{"compound": "Nb3Co", "space_group": "Pm-3n", "method": "DFT (r2SCAN)", "remark": "without LO-TO splitting", "highest zone-center phonon frequency [cm-1]": 323}
{"compound": "Mg2PH", "space_group": "R-3m", "method": "vdW-DF", "remark": "without LO-TO splitting", "highest zone-center phonon frequency [cm-1]": 1623}
{"compound": "wurtzite CdTe", "space_group": "P6₃mc", "system": "+3% biaxial strain in the (11-20) plane, other dimensions held", "method": "DFT-PBEsol", "remark": "without LO-TO splitting", "highest zone-center phonon frequency [cm-1]": 129, "experiment": "unstrained CdTe (F-43m): highest zone-centre phonon 141 cm⁻¹ (Raman scattering)"}
{"compound": "Zr₂Ru₃PtSi₃", "space_group": "Amm2", "method": "DFT-PBEsol", "remark": "without LO-TO splitting", "highest zone-center phonon frequency [cm-1]": 410}
{"compound": "CaPdGa₂Sn", "space_group": "I4mm", "method": "PET-OMat-S (machine-learned potential)", "remark": "without LO-TO splitting", "highest zone-center phonon frequency [cm-1]": 180}
{"compound": "In4NP3", "space_group": "P3m1", "method": "DFT-PBEsol", "remark": "without LO-TO splitting", "highest zone-center phonon frequency [cm-1]": 497}
{"compound": "EuY₂O₄I", "space_group": "P4/mmm", "system": "on the lattice of EuSb2O4I", "method": "DFT-PBEsol", "remark": "without LO-TO splitting", "highest zone-center phonon frequency [cm-1]": 550}
{"compound": "CaAlGa₃O₇", "space_group": "P1", "system": "+2% uniaxial strain along [010]", "method": "CHGNet 0.3.0 (machine-learned potential)", "remark": "without LO-TO splitting", "highest zone-center phonon frequency [cm-1]": 796}
{"compound": "Li₆SbO₅I", "space_group": "F-43m", "system": "on the lattice of Li6PO5I", "method": "DFT-PBEsol", "remark": "without LO-TO splitting", "highest zone-center phonon frequency [cm-1]": 763}
{"compound": "CsInSe", "space_group": "Cmcm", "method": "DFT-PBEsol", "remark": "without LO-TO splitting", "highest zone-center phonon frequency [cm-1]": 174}
{"compound": "SrPb3S4", "space_group": "R-3m", "system": "+1% uniaxial strain along [1-100], other dimensions held", "method": "DFT (r2SCAN)", "remark": "without LO-TO splitting", "highest zone-center phonon frequency [cm-1]": 247}
{"compound": "wurtzite InSb", "space_group": "P6₃mc", "method": "DFT (r2SCAN)", "remark": "without LO-TO splitting", "highest zone-center phonon frequency [cm-1]": 176, "experiment": "InSb (zincblende, F-43m): highest zone-centre phonon 179.6 cm⁻¹ (300 K, polarized micro-Raman)"}
{"compound": "GaAl₂P₃", "space_group": "Immm", "method": "DFT (LDA)", "remark": "without LO-TO splitting", "highest zone-center phonon frequency [cm-1]": 315}
{"compound": "Sn3Pb3Si2", "space_group": "P3m1", "system": "+0.5% biaxial strain in the (0001) plane", "method": "DFT-PBEsol", "remark": "without LO-TO splitting", "highest zone-center phonon frequency [cm-1]": 399}
{"compound": "ordered Mg₀.₅Zn₀.₅PbAs₂", "space_group": "I-4", "system": "+2.4% uniaxial strain along [100]", "method": "PET-OMat-S (machine-learned potential)", "remark": "without LO-TO splitting", "highest zone-center phonon frequency [cm-1]": 278}
{"compound": "LaAg5", "space_group": "F-43m", "method": "DFT-PBEsol", "remark": "without LO-TO splitting", "highest zone-center phonon frequency [cm-1]": 242}